DFT results

* rock salt gallium mononitride, -1% uniaxial strain along [001]: r²SCAN mean atomic volume 9.4 Å^3/atom; vs experiment: unstrained GaN (P63mc): volume = 11.52 Å³/atom (diffraction)
* Li<sub>7</sub>O<sub>2</sub>Cl<sub>3</sub> (I4/mmm, no. 139): PBEsol calculated bandgap 4.94 eV
* Sr2Cu2PAs (P-6m2): HSE06 mean atomic volume 21.7 Å^3/atom
* ZrNbF<sub>6</sub> (Fm-3m, no. 225), on the lattice of TiNbF6: r²SCAN (remark: doubtful: a missing or small moment may come from starting with too little spin, or none) density of states within about 0.2 eV of the Fermi energy 0.962 states/eV per atom
* Pd<sub>3</sub>PtPb<sub>4</sub> (Pm, no. 6), on the lattice of Pd3PtSn4: LDA density of states within about 0.2 eV of the Fermi energy 0.301 states/eV per atom
* YCu<sub>2</sub>Al (R-3m, no. 166): PBEsol θ<sub>D</sub> from elastic constants 333.4 K
* BaSrLa<sub>2</sub>Au<sub>8</sub> (Immm, no. 71): HSE06 (remark: doubtful: this method may have relaxed the cell to another structure than the given one) ΔH<sub>mix</sub> relative to BaLaAu<sub>4</sub> (P6/mmm) and SrLaAu<sub>4</sub> (P6/mmm) 1.047 meV/atom
* GaAlN<sub>2</sub> (P4/nmm, no. 129), +4.5% shear strain between [110] and [001]: PET-MAD-S 1.6 (machine-learned potential) strain energy per atom 14.34 meV/atom, shear stress 11.60 GPa
* Ni<sub>3</sub>In<sub>2</sub>Se<sub>2</sub> shandite, at 8 GPa: r²SCAN lowest optical-branch frequency at the BZ center (negative for an imaginary mode) 88.70 cm^-1
* SrRu2O6 (P-31m): optB88-vdW (remark: without LO-TO splitting) top zone-centre optical mode 639 cm^-1; vs experiment: highest zone-centre phonon = 632.5 cm⁻¹ (layered hexagonal, Ru honeycomb, powder, 300 K, polarized Raman)
* Fe<sub>6</sub>Co<sub>2</sub>NiSi<sub>3</sub> (Imm2, no. 44): HSE12 calculated bandgap 0.00 eV
* Cd<sub>2</sub>SnS<sub>2</sub>Te (P3m1, no. 156): HSE06 m<sub>e</sub>* 0.29 m_0